Calculated properties

Calculations on antiperovskite Sr3SnO (Pm-3m, cubic) with PET-OMAD-S (machine-learned potential) yield a Poisson's ratio (Hill average) of 0.200, a longitudinal speed of sound in a polycrystal of 4.375 km/s, a transverse speed of sound in a polycrystal of 2.678 km/s and an elastic Debye temperature of 295.7 K. With PBEsol, we obtain for rock-salt BaS (Fm-3m, cubic) a Poisson's ratio (Hill average) of 0.264, a longitudinal speed of sound in a polycrystal of 4.297 km/s, a transverse speed of sound in a polycrystal of 2.432 km/s and an elastic Debye temperature of 253.9 K. Calculations on B1 KBr with PBEsol yield a Poisson's ratio (Hill average) of 0.277, a longitudinal speed of sound in a polycrystal of 3.067 km/s, a transverse speed of sound in a polycrystal of 1.705 km/s and an elastic Debye temperature of 172.5 K. As measured, it has a Poisson's ratio of 0.283 (298.15 K), a longitudinal speed of sound of 3.075 km/s (isotropic speed), a transverse speed of sound of 1.696 km/s (rock salt, single crystal, 300 K, Hill average of single-crystal constants, ultrasonic pulse) and a Debye temperature of 172 K (NaCl structure, 298 K, from elastic constants). With PBEsol, we obtain for zinc-blende CdS (F-43m) a Poisson's ratio (Hill average) of 0.372, a longitudinal speed of sound in a polycrystal of 4.192 km/s, a transverse speed of sound in a polycrystal of 1.894 km/s and an elastic Debye temperature of 218.0 K. In experiments on CdS (hexagonal, P63mc), the Poisson's ratio is 0.38 (polycrystal, 293 K). In experiments on CdS (hexagonal, point group 6mm, P63mc), the transverse speed of sound is 1800 m/s (single crystal, shear mode). In experiments on CdS (wurtzite, P63mc), the longitudinal speed of sound is 4.24 km/s and the Debye temperature is 215 K (calorimetric, low-temperature limit). Calculations on B1 LiF (15 GPa) with PBEsol yield a Poisson's ratio (Hill average) of 0.245, a longitudinal speed of sound in a polycrystal of 8.848 km/s, a transverse speed of sound in a polycrystal of 5.143 km/s and an elastic Debye temperature of 891.5 K. When LiF (Fm-3m) at ambient pressure is measured, the Poisson's ratio is 0.225, the longitudinal speed of sound is 7.323 km/s (isotropic speed), the transverse speed of sound is 4.29 km/s (298 K) and the Debye temperature is 732 K (measured at about half the Debye temperature). With PBE, we obtain for cubic MoH2 (Fm-3m, cubic) a Poisson's ratio (Hill average) of 0.307, a longitudinal speed of sound in a polycrystal of 6.629 km/s, a transverse speed of sound in a polycrystal of 3.496 km/s and an elastic Debye temperature of 604.0 K. With PBEsol, we obtain for cubic BP a Poisson's ratio (Hill average) of 0.134, a Vickers hardness (empirical estimate) of 24.77 GPa, a longitudinal speed of sound in a polycrystal of 11.36 km/s, a transverse speed of sound in a polycrystal of 7.383 km/s and an elastic Debye temperature of 1067 K. Experiment gives BP (F-43m) a Poisson's ratio of 0.19, a Vickers hardness of 29 GPa (polycrystal, load 4 N, Vickers) and a Debye temperature of 950 K (calorimetric, T→0 limit from published cryogenic heat capacities). With PBEsol, we obtain for cubic NbO (Pm-3m, cubic) (1.5 GPa) a Poisson's ratio (Hill average) of 0.256, a longitudinal speed of sound in a polycrystal of 8.074 km/s, a transverse speed of sound in a polycrystal of 4.621 km/s and an elastic Debye temperature of 664.4 K. In experiments on NbO (ordered defect NaCl, Pm-3m) at ambient pressure, the Debye temperature is 657 K (calorimetric, extrapolated to 0 K). Calculations on antifluorite Na2Se (2 GPa) with PBEsol yield a Poisson's ratio (Hill average) of 0.296, a longitudinal speed of sound in a polycrystal of 4.389 km/s, a transverse speed of sound in a polycrystal of 2.363 km/s and an elastic Debye temperature of 272.0 K. With PBEsol, we obtain for Au2S (Pn-3m) a Poisson's ratio (Hill average) of 0.479, a longitudinal speed of sound in a polycrystal of 2.960 km/s, a transverse speed of sound in a polycrystal of 0.591 km/s and an elastic Debye temperature of 69.82 K. With PBEsol, we obtain for tetragonal ordered Mg0.5Zn0.5O (P-4m2, tetragonal) (biaxial ε∥ = +2%, (100) plane) a Poisson's ratio (Hill average) of 0.338, a longitudinal speed of sound in a polycrystal of 6.527 km/s, a transverse speed of sound in a polycrystal of 3.229 km/s and an elastic Debye temperature of 470.2 K. With PBE, we obtain for NaCl-type LiI a Poisson's ratio (Hill average) of 0.240, a longitudinal speed of sound in a polycrystal of 2.985 km/s, a transverse speed of sound in a polycrystal of 1.745 km/s and an elastic Debye temperature of 191.4 K. In the lab, it shows a Poisson's ratio of 0.264 (single crystal, 300 K), a longitudinal speed of sound of 2.844 km/s (NaCl structure, polycrystal, derived from elastic constants and density, VRH average), a transverse speed of sound of 1.608 km/s (isotropic speed) and a Debye temperature of 200 K (from the low-temperature heat capacity). With PBEsol, we obtain for sphalerite-type CdTe (biaxial ε∥ = +1.5%, (001) plane) a Poisson's ratio (Hill average) of 0.341, a longitudinal speed of sound in a polycrystal of 3.196 km/s, a transverse speed of sound in a polycrystal of 1.568 km/s and an elastic Debye temperature of 160.8 K. Measurements on unstrained CdTe (F-43m) find a Debye temperature of 160 K (calorimetric, limit T to 0 K). Measurements on unstrained CdTe (zincblende, F-43m) find a Poisson's ratio of 0.41, a longitudinal speed of sound of 3.4 km/s (300 K) and a transverse speed of sound of 1.7 km/s (300 K). With LDA, we obtain for antifluorite K2Se a Poisson's ratio (Hill average) of 0.307, a longitudinal speed of sound in a polycrystal of 3.637 km/s, a transverse speed of sound in a polycrystal of 1.918 km/s and an elastic Debye temperature of 196.6 K. With PBEsol, we obtain for AlSb (F-43m) (+2.25% uniaxial strain along [111]) a Poisson's ratio (Hill average) of 0.259, a longitudinal speed of sound in a polycrystal of 4.620 km/s, a transverse speed of sound in a polycrystal of 2.635 km/s and an elastic Debye temperature of 282.1 K. Measurements on unstrained AlSb (F-43m) find a Poisson's ratio of 0.268 (isotropic average of measured elastic constants), a longitudinal speed of sound of 4.91 km/s, a transverse speed of sound of 2.84 km/s and a Debye temperature of 292 K (referred to 0 K). Calculations on cubic Cs2AgBiBr6 with WC yield a Poisson's ratio (Hill average) of 0.337, a longitudinal speed of sound in a polycrystal of 2.859 km/s, a transverse speed of sound in a polycrystal of 1.417 km/s and an elastic Debye temperature of 144.2 K. Calculations on cubic ZnS with PBEsol yield a Poisson's ratio (Hill average) of 0.310, a longitudinal speed of sound in a polycrystal of 5.454 km/s, a transverse speed of sound in a polycrystal of 2.864 km/s and an elastic Debye temperature of 356.0 K. In experiments on ZnS (F-43m), the Poisson's ratio is 0.29 (sphalerite, CVD material), the longitudinal speed of sound is 5.38 km/s (sphalerite), the transverse speed of sound is 2.56 km/s (sphalerite) and the Debye temperature is 310 K (sphalerite). Calculations on B2 TiRu with PBEsol yield a Poisson's ratio (Hill average) of 0.290, a longitudinal speed of sound in a polycrystal of 6.651 km/s, a transverse speed of sound in a polycrystal of 3.620 km/s and an elastic Debye temperature of 497.5 K. With PBE, we obtain for CsCl-type LiAg (Pm-3m, cubic) a Poisson's ratio (Hill average) of 0.345. Calculations on zinc-blende SiGe (F-43m) with PBEsol yield a Poisson's ratio (Hill average) of 0.214, a Vickers hardness (empirical estimate) of 8.660 GPa, a longitudinal speed of sound in a polycrystal of 6.327 km/s, a transverse speed of sound in a polycrystal of 3.815 km/s and an elastic Debye temperature of 453.6 K. With PBEsol, we obtain for elpasolite Cs2NaYF6 a Poisson's ratio (Hill average) of 0.270, a longitudinal speed of sound in a polycrystal of 3.752 km/s, a transverse speed of sound in a polycrystal of 2.105 km/s and an elastic Debye temperature of 265.2 K. With PET-OMAD-S (machine-learned potential), we obtain for β-GaN a Poisson's ratio (Hill average) of 0.265, a longitudinal speed of sound in a polycrystal of 7.156 km/s, a transverse speed of sound in a polycrystal of 4.046 km/s and an elastic Debye temperature of 595.6 K. Measurements on GaN (P63mc) find a Poisson's ratio of 0.23 (biaxial strain, survey of literature data, x-ray lattice strain), a longitudinal speed of sound of 7.8 km/s (from the single-crystal elastic constants), a transverse speed of sound of 4.444 km/s (single crystal, average of measured single-crystal elastic constants) and a Debye temperature of 600 K (298 K). Calculations on face-centered cubic Pt with PBEsol yield a Poisson's ratio (Hill average) of 0.394, a longitudinal speed of sound in a polycrystal of 4.201 km/s, a transverse speed of sound in a polycrystal of 1.757 km/s and an elastic Debye temperature of 240.1 K. As measured, it has a Poisson's ratio of 0.39, a longitudinal speed of sound of 3.96 km/s (298 K), a transverse speed of sound of 1730 m/s (293 K) and a Debye temperature of 225 K (average value). With PBE, we obtain for rock-salt NaH a Poisson's ratio (Hill average) of 0.175, a longitudinal speed of sound in a polycrystal of 5.900 km/s, a transverse speed of sound in a polycrystal of 3.702 km/s and an elastic Debye temperature of 502.0 K.